First-principles data

* Ca2P2O7 (space group C2/c): r²SCAN+rVV10 volume per atom 12.9 A^3/atom; vs measured: Ca2P2O7 (P41): volume 12.27 Å³/atom (diffraction)
* wurtzite MnO (space group P6_3mc): r2SCAN meta-GGA G-modulus 23 GPa, elastic modulus 66 GPa; vs measured: MnO (cubic, Fm-3m): Young's modulus 173 GPa (polycrystal, 293 K, isotropic average from single-crystal data); MnO (rock salt, Fm-3m): shear modulus 68.49 GPa (296 K, Hill average of single-crystal constants, pulse ultrasonics)
* Hf7N7Te3(0001) slab (space group P-6m2): DFT (PBEsol) surface energy per unit area 0.65 J/m2
* Sc2Se (scandium selenide) (space group Pnma): r2SCAN meta-GGA degree of elongation of the equilibrium particle shape 1.05, Wulff shape flatness 1.11, percentage of total facet area from the dominant form in the equilibrium morphology 32 %, area-averaged γ of the equilibrium crystal shape (ECS) 0.96 J/m2, ΔE_f (5 nm particle) -0.980 eV atom⁻¹, sphericity (Wulff construction) 0.95